Calculations on TiW2Al5 (space group P4/mmm) with DFT (LDA) yield a mean density of states in a window of roughly ±0.2 eV centred on EF of 0.637 states/eV per atom.
Calculations on Ti2N2S (space group Cmc21) (+2% axial strain along [001] at fixed cross-section) with DFT-PBEsol yield a calculated band gap of 1.30 eV.
With DFT-PBEsol, we obtain for CsMg2Be2As3 (space group Pmmm) a formation enthalpy of -0.36 eV/atom.
With MACE-MPA-0 (machine-learned potential), we obtain for CaGa2Bi2 (space group P63/mmc) a lowest zone-center optical phonon frequency (negative if imaginary) of 25.33 1/cm.
Calculations on LiSb3O4Br2 (space group Amm2) (+2% biaxial strain in the (100) plane) with DFT-PBEsol yield a volume of 17.8 Å³ per atom.
Calculations on W5Te8 (space group C2/m) with LAK (remark: doubtful: it includes the strain energy of another functional's geometry) yield a formation enthalpy of 0.24 eV/atom.
Experiment gives Ca3Ti2O7 (Cmc21) at ambient pressure a band gap of 3.94 eV (single crystal, 300 K, optical absorption). Calculations on Ca3Ti2O7 (space group Cmc21) (at 5 gigapascals) with DFT-HSE06 yield a calculated band gap of 4.08 eV.
Calculations on Ge2H12B2N2 (space group P21/c) with GW (G₀W₀@PBEsol) yield a calculated band gap of 6.15 eV.
Calculations on HfSn3S8 (space group P3m1) with r2SCAN+D3(BJ) yield an orientationally averaged effective hole mass (harmonic average) of 1.282 m0.
With vdW-DF2, we obtain for LuCr4C4 (space group I4/m) (remark: doubtful: it includes the strain energy of another functional's geometry) a formation enthalpy of -0.19 eV/atom.
Calculations on CH4N2S (space group P21/c) (at 2 gigapascals) with rVV10 yield an electron effective mass of 0.94 m0.
With PET-OMAD-S+D3(BJ) (machine-learned potential), we obtain for Lu3AlO6 (space group R3) (at 9 gigapascals) a volume of 11.2 Å³ per atom.